DFT results

When Ga5YN6 (No. 164) is calculated with PET-OMat-S+D3(BJ) (machine-learned potential), the volume is 10.3 Å³ per atom.
When ordered BiSbSe1.5Te1.5 (No. 160) (+1% (0001) biaxial strain) is calculated with MACE-MPA-0+D3(BJ) (machine-learned potential), the volume is 30.3 Å³ per atom.
We ran DFT-PBE on Cs6Cr2O5 (Cm) and found that its volume is 27.2 Å³ per atom.
We ran SevenNet-l3i5 (machine-learned potential) on TiHf2N3 (No. 164) and found that its volume is 11.0 Å³ per atom.
When SiC (Cm) is calculated with TPSS, the volume is 10.6 Å³ per atom. In the lab, SiC (R3m) shows a volume of 10.33 Å³/atom (diffraction).
We ran PET-MAD-S 1.6 (machine-learned potential) on Hf2ZrPb3O9 (No. 123) (at 10 gigapascals) and found that its volume is 13.5 Å³ per atom.
We ran revPBE on TaSi2CGe2 (No. 156) and found that its volume is 18.8 Å³ per atom.
We ran MACE-MPA-0 (machine-learned potential) on Mg6O5S (No. 10) (uniaxial [010] strain of -2.25%) and found that its volume is 11.1 Å³ per atom.
When ordered Sn0.4375Ge0.1875Si0.375 (No. 6) (+1.5% (010) biaxial strain) is calculated with DFT (r2SCAN), the volume is 27.3 Å³ per atom.
We ran DFT-PBE on hexagonal CdSe and found that its volume is 29.8 Å³ per atom. Experimentally, it has a volume of 28.05 Å³/atom (diffraction).
We ran PBE+D3 on Sn2SSe3 (P-3m1) (+0.5% biaxial strain in the (0001) plane) and found that its volume is 26.1 Å³ per atom.
We ran DFT-PBE on Mg6ZnO7 (R-3m) and found that its volume is 9.7 Å³ per atom.
We ran DFT-PBEsol on SnCuCo (No. 194) and found that its volume is 13.8 Å³ per atom.
We ran PBE+D3(BJ) on Sb2SSeI2 (No. 31) (uniaxial [010] strain of +2.4%) and found that its volume is 30.3 Å³ per atom.
We ran DFT-PBE on ordered SnZr0.5Ti0.5O3 (No. 38) and found that its volume is 14.2 Å³ per atom.
When marcasite-type FeSe2 (No. 58) is calculated with DFT-PBE (remark: doubtful), the volume is 16.7 Å³ per atom. As measured, it has a volume of 16.52 Å³/atom (198 K, diffraction).
When Al5CuAg4 (No. 187) is calculated with revPBE, the volume is 16.7 Å³ per atom.
When L10 RhTi (-1% (110) biaxial strain) is calculated with PET-OMAD-S (machine-learned potential), the volume is 14.3 Å³ per atom. In the lab, unstrained RhTi (P4/mmm) shows a volume of 14.60 Å³/atom (diffraction).
When Ga2NAs (No. 115) is calculated with DFT-PBEsol, the volume is 16.4 Å³ per atom.
When Ti8C5 (R-3m) is calculated with DFT (r2SCAN), the volume is 12.4 Å³ per atom.
When alpha-berlinite AlPO4 is calculated with rSCAN, the volume is 12.9 Å³ per atom. Experiment gives AlPO4 (P3221) a volume of 12.88 Å³/atom (298 K, diffraction).
We ran DFT-PBEsol on TiZnNd2O6 (No. 123) (at 10 gigapascals) and found that its volume is 11.1 Å³ per atom.
When Sr2ZrSnO6 (Amm2) is calculated with MACE-MPA-0 (machine-learned potential), the volume is 14.3 Å³ per atom.
When TiLi4CO6 (No. 5) is calculated with DFT-PBEsol, the volume is 9.9 Å³ per atom.